DFT results

TiWAl$_6$ [P4/mmm] | DFT-LDA | mean atomic volume: 14.8 Å^3/atom
TaVC$_2$ [P-6m2] | MACE-MPA-0 (machine-learned potential) | mean atomic volume: 12.1 Å^3/atom
LaBi$_2$ [Cmce], +1% biaxial strain in the (010) plane | PET-OMat-S (machine-learned potential) | mean atomic volume: 34.1 Å^3/atom
Heusler FeCo2Ge [Fm-3m] | PET-OMat-S (machine-learned potential) | mean atomic volume: 11.8 Å^3/atom
LuPtBi [P-43m] | PET-OMAD-S (machine-learned potential) | mean atomic volume: 24.9 Å^3/atom
w-BN [P63mc], +1.5% biaxial strain in the (0001) plane | DFT (PBE) | mean atomic volume: 6.1 Å^3/atom; vs measured: unstrained BN (F-43m): volume 5.91 Å³/atom (diffraction)
ZnBiF$_6$ [R-3], -2.4% uniaxial strain along [0001] | DFT (PBE) | mean atomic volume: 17.2 Å^3/atom
GeSi$_2$O$_6$ [C222], -0.8% biaxial strain in the (001) plane | PET-MAD-S 1.6 (machine-learned potential) | mean atomic volume: 14.4 Å^3/atom
RuCoNiAl$_6$ [P3m1] | SevenNet-l3i5 (machine-learned potential) | mean atomic volume: 15.5 Å^3/atom
Ti$_3$Mn$_3$InBi [Amm2] | DFT (PBEsol) (remark: doubtful) | mean atomic volume: 16.0 Å^3/atom
GaVCSn [P3m1] | DFT (PBE) | mean atomic volume: 17.6 Å^3/atom
Cs2WBr3I3 [R3m] | DFT (PBE) | mean atomic volume: 41.7 Å^3/atom